Calculated properties

pristine molybdenum (110) substrate, F atom (in F5W; bonded to W) of the adsorbed product of the step WF6 → WF5* + F*, coverage 0.89 per nm² by PBEsol ΔSCF on r²SCAN+rVV10 geometries (remark: not checked against measurements; the product may have lower forms; a charge-transfer final state, so the main line may lie higher) → chemical shift of the fluorine 1s binding energy relative to fluorine bonded to tungsten in WF₆ vapour, corrected by adding the work function of the adsorbate-free surface -5.31 eV
cubic AlRu in No. 221, (430) face, unreconstructed, vicinal to (110), lowest-energy edge termination in PBEsol at midway chemical potentials, whose least coordinated atom is Al with 8 neighbours, with 0.5 more Al atoms per period than the crystal and its terraces would have by LDA on rescaled PBEsol geometries (remark: not checked against measurements) → surface energy γ (chemical potentials midway between the pure elements' limits) 2.5 J/m²
fluorite-type CoSi₂, vacancy-assisted diffusion of substitutional Ru on Co sites, path: the lowest for long-range travel by GGA-PBEsol (remark: a rival form or path lies close; not checked against measurements) → lowest principal component of the activation elastic dipole tensor, transition state minus the orientation average of the ground state (positive if the crystal expands) -2.3 eV, second-largest eigenvalue of the migration dipole tensor P_sad − ⟨Pgs⟩, ground state averaged over its orientations, positive sign for dilation 8.4 eV, highest principal value of the activation elastic dipole tensor (saddle point minus orientation-averaged ground state, positive for expansion) 12.5 eV
the gas-phase insertion Al(CH3)3 + SiF2 → Al(SiF2CH3)(CH3)2 by ωB97X-D3(BJ) → Hirshfeld charge at the Al center of the product 0.51 e, Hirshfeld charge at the Si center of the product 0.34 e
hexafluorobutadiene adsorbed on bare cubic TaN(100), distorted, coverage 0.65 per nm², reacted: split into C4F2 (on N and Ta) and 4 × F (on Ta), 4 C-F bonds opened by vdW-DF2 (remark: the same calculation in r2SCAN+rVV10 missed its lab check; the product may have another structure in this method; the thin slab distorts; the surface is metastable, as it has a lower form; other products may be lower) → reactive adsorption energy from the gas (negative if exothermic) -11.62 eV
wurtzite OZn in No. 186, N-for-O substitution (NO), charge +2, spin 1/2, about Cs symmetry, nucleus: Zn with 2 O at 1.91 Å, 1 N at 1.93 Å and 2 Zn at 2.75 Å, 1.93 Å from the atom with the most spin by HSE (remark: this charge is never the stable one; the isotropic part lacks core polarization) → ⁶⁷Zn isotropic hyperfine interaction A_iso -19.8 MHz, axial component (A∥ − A_iso)/2 of the ⁶⁷Zn hyperfine tensor -0.92 MHz
N-doped tetragonal (P42/nmc) Hf₀.₅Zr₀.₅O₂ with N on 3.12% of anion sites and charge-compensating O vacancies on 1.56% of O sites, stress-free, one quasi-random Hf16Zr16O61N2 cell by r²SCAN+rVV10 (remark: not checked against measurements) → computed band gap (counting any defect levels) 4.2 eV
C54 Si₂Ti, axes a < b < c by r²SCAN → a 4.779 Å, b lattice parameter 8.228 Å, c 8.521 Å [measured: a = 4.8, b = 8.27, c = 8.55 Å (quoted from Rosenkranz and Frommeyer, on the paper's own axes)]